{"compound": "hexagonal NiCN2", "space_group": "No. 194", "method": "r2SCAN shifted to the HSE06 gap", "V_d": 12}
{"compound": "ceria (CeO2)", "system": "on the r2SCAN structure", "expt.": "band gap = 3.2 eV (fluorite, single crystal, UV-visible absorption)", "method": "r2SCAN with independent particles and G0W0's gap, where absorption reaches 1 per μm", "remark": "by direct transitions alone, 0.13 eV above the indirect gap", "calculated opt. band gap [eV]": 3.38}
{"compound": "Ti2ICl3", "space_group": "Pmn21", "method": "r2SCAN+U+rVV10 shifted to the HSE06 gap", "direct absorption onset at α = 10 μm⁻¹ [eV]": 3.84}
{"compound": "orthorhombic HoIrSi", "space_group": "No. 62", "method": "DFT-r2SCAN", "V_zz(Ir) [×10²¹ V/m²]": -14.5, "η_Q(Ir)": 0.94, "modulus of the iridium nuclear quadrupole coupling e²Qq/h [MHz]": 287, "highest nuclear quadrupole resonance frequency of iridium [MHz]": 163}
{"compound": "delafossite CuScO2", "space_group": "No. 166", "system": "neutral Sc-site vacancy, Sc-rich", "method": "DFT-r2SCAN", "remark": "ends as Cu on Sc's site, 4.7 Å from a vacancy of Cu", "defect formation energy [eV]": 9.40}
{"compound": "bowieite (Rh2S3)", "method": "r2SCAN + spin-orbit coupling", "remark": "The undoped crystal's own electrons and holes change the coefficient by 10 μV/K or more up to 10¹⁹ per cm³ at 600 K and up to 10²⁰ at 900 K, and the second set's often at heavier doping and lower temperature too. Those values hang on the gap, and on giving electrons and holes the same relaxation time. r2SCAN usually makes a gap too narrow", "intrinsic b-axis thermopower at 900 K [uV/K]": -10}
{"compound": "rhombohedral Pd3AuTe6", "space_group": "No. 146", "method": "r2SCAN+rVV10", "V_zz(Au) [×10²¹ V/m²]": 3.95, "η_Q(Au)": 0.00, "modulus of the gold nuclear quadrupole coupling e²Qq/h [MHz]": 52.2, "highest nuclear quadrupole resonance frequency of gold [MHz]": 26.1}
{"compound": "rhombohedral Rb2HgSnBr6", "space_group": "No. 148", "method": "r2SCAN+rVV10", "modulus of the mercury nuclear quadrupole coupling e²Qq/h [MHz]": 21.1, "highest nuclear quadrupole resonance frequency of mercury [MHz]": 10.5}
{"compound": "HfSiTe", "space_group": "P4/nmm", "system": "holes", "method": "HSE06 + spin-orbit coupling", "Seebeck coefficient S at T = 900 K and doping concentration 1e+20 cm⁻³ [uV/K]": -3}
{"compound": "G-phase Cr6Ni16Si7", "method": "r2SCAN + spin-orbit coupling", "magnetic anisotropy energy density [MJ/m³]": -0.14, "magnetocrystalline anisotropy energy [meV per magnetic atom]": -0.049}
{"compound": "monoclinic Li3AgNp2Se6", "space_group": "No. 12", "method": "DFT-r2SCAN", "average Bader charge of Li [e]": 0.91, "average Bader charge of Ag [e]": 0.41, "average Bader charge of Np [e]": 1.91, "average Bader charge of Se [e]": -1.16}
{"compound": "orthorhombic Sr3Fe2O5", "space_group": "No. 71", "method": "DFT-r2SCAN", "T_N [K]": 239, "mean-field transition temperature T_MF [K]": 503, "Θ_CW [K]": -420, "magnon band width [meV]": 69, "maximum magnon velocity [km s⁻¹]": 31}